First-principles data

When LiNa3O12V4 in #5 is calculated with PBE+U, the E_f is -2.39 eV atom⁻¹.

We ran PBE on gallium orthovanadate in #65 and found that its E_f is -2.01 eV atom⁻¹.

When Cd3Hg3S5Se in #156 is calculated with PBEsol, the E_f is -0.38 eV atom⁻¹.

When γ-Si3N4 in Fd-3m is calculated with PBE+D3 (remark: doubtful: it includes the strain energy of another functional's geometry), the E_f is -1.06 eV atom⁻¹. Measurements on it find a formation enthalpy of -776 kJ/mol (powder, oxide melt drop solution calorimetry).

We ran PET-OMat-S (machine-learned potential) on Hf2N5Nb2Zr in #160 and found that its E_f is -1.49 eV atom⁻¹.

When Hf2CN in P4/mmm is calculated with SevenNet-l3i5 (machine-learned potential), the E_f is -1.46 eV atom⁻¹.

When Ba2CaO12SrTi4 in #139 is calculated with SevenNet-0 (machine-learned potential), the E_f is -3.14 eV atom⁻¹.

When NbS8Se2Sn4 in #156 is calculated with PET-MAD-S 1.6 (machine-learned potential) (remark: doubtful: it includes the strain energy of another functional's geometry), the E_f is -0.59 eV atom⁻¹.

When ZnSiN2 in P3m1 is calculated with PBE+D3(BJ), the E_f is -0.55 eV atom⁻¹.

We ran PBE on NbGeO4 in P2/c (remark: doubtful: it includes the strain energy of another functional's geometry) and found that its E_f is -2.05 eV atom⁻¹.

We ran PBEsol on AlAs3BIn2Sb in #8 and found that its E_f is 0.09 eV atom⁻¹.

When Ba3Ga3O14Si2V in #150 is calculated with LAK (remark: doubtful: it includes the strain energy of another functional's geometry), the E_f is -2.86 eV atom⁻¹.

We ran PBE on Bi2CoMnV2 in #160 and found that its E_f is 0.22 eV atom⁻¹.

When platinous sulfide in #131 is calculated with SCAN, the E_f is -0.59 eV atom⁻¹. Experiment gives it a formation enthalpy of -20.18 kcal/mol (298 K).

We ran MACE-MPA-0 (machine-learned potential) on Ce3InO in #221 and found that its E_f is -1.37 eV atom⁻¹.

We ran rev-vdW-DF2 on AlB2N3 in #187 and found that its E_f is -0.60 eV atom⁻¹.

When Al2GaN4Sc in #156 (P3m1 ordering, 30% unlike pairs) is calculated with r²SCAN (remark: doubtful: it includes the strain energy of another functional's geometry), the E_f is -1.41 eV atom⁻¹.

We ran SevenNet-0 (machine-learned potential) on CuInO in #12 and found that its E_f is -0.55 eV atom⁻¹.

When CNbSY in #160 is calculated with PBEsol, the E_f is -1.08 eV atom⁻¹.

When WSeTe in P-6m2 (P-6m2 order with 7% unlike pairs) is calculated with rev-vdW-DF2, the E_f is -0.27 eV atom⁻¹.

We ran MACE-MPA-0 (machine-learned potential) on HfMg7 in #225 and found that its E_f is 0.10 eV atom⁻¹.

We ran SevenNet-0 (machine-learned potential) on Co5Fe4Pd in #65 (remark: doubtful: it relaxed to a cell whose proportions differ from the given one's by over 8%) and found that its E_f is 0.03 eV atom⁻¹.

We ran PET-OMat-S (machine-learned potential) on HgPbSTe in #156 and found that its E_f is -0.15 eV atom⁻¹.

We ran PBE on Ag3Cu3Sn2 in #6 and found that its E_f is 0.05 eV atom⁻¹.

When ordered CdSe0.25Te0.75 in #160 is calculated with TPSS (remark: doubtful: it includes the strain energy of another functional's geometry), the E_f is -0.43 eV atom⁻¹.

We ran PBE on H6HfSr in #166 and found that its E_f is -0.23 eV atom⁻¹.

We ran PW91 on titanium disilicide in #139 (remark: doubtful: it includes the strain energy of another functional's geometry) and found that its E_f is -0.34 eV atom⁻¹. Experiment gives TiSi2 (Fddd) a formation enthalpy of -170 kJ/mol (give or take 0.029, by high-temperature calorimetry).

We ran r²SCAN on CGe4 in #74 (remark: doubtful: it includes the strain energy of another functional's geometry) and found that its E_f is 0.64 eV atom⁻¹.

We ran WC on CuO2 in Fd-3m (remark: doubtful: the run may have ended in a false, metastable or unconverged electronic or spin state) and found that its E_f is -0.16 eV atom⁻¹.

When InGa2Al3P6 in Cm is calculated with SevenNet-l3i5 (machine-learned potential), the E_f is -0.50 eV atom⁻¹.

When Al4Se3S in P3m1 is calculated with LDA (remark: doubtful: it includes the strain energy of another functional's geometry), the E_f is -0.77 eV atom⁻¹.

We ran r²SCAN on IrPtSi2 in #31 and found that its E_f is -0.77 eV atom⁻¹.